How well do first-principles methods describe Tm2ZnS4 (Pnma)?

### Volume
| source | value | notes |
|---|---|---|
| PBE0 | 23.16 Å³/atom | calculated |
| optB88-vdW | 23.22 Å³/atom | calculated |
| AM05 | 22.65 Å³/atom | calculated |
| DFT-LDA | 21.78 Å³/atom | calculated |
| optB86b-vdW | 22.92 Å³/atom | calculated |
| GGA-PBE | 23.44 Å³/atom | calculated |
| HSE | 23.19 Å³/atom | calculated |
| BLYP | 24.52 Å³/atom | calculated |
| BEEF-vdW | 23.65 Å³/atom | calculated |
| SCAN | 22.79 Å³/atom | calculated |
| GGA-PBEsol | 22.47 Å³/atom | calculated |
| vdW-DF-cx | 22.66 Å³/atom | calculated |
| RPBE | 24.23 Å³/atom | calculated |
| r²SCAN | 23.03 Å³/atom | calculated |
| expt. | 23.21 Å³/atom | diffraction |

### Density
| source | value | notes |
|---|---|---|
| r²SCAN | 5.47 g/cm³ | calculated |
| expt. | 5.42 g/cm³ | olivine type, calculated from X-ray cell |
| expt. | 5.43 g/cm³ | olivine type |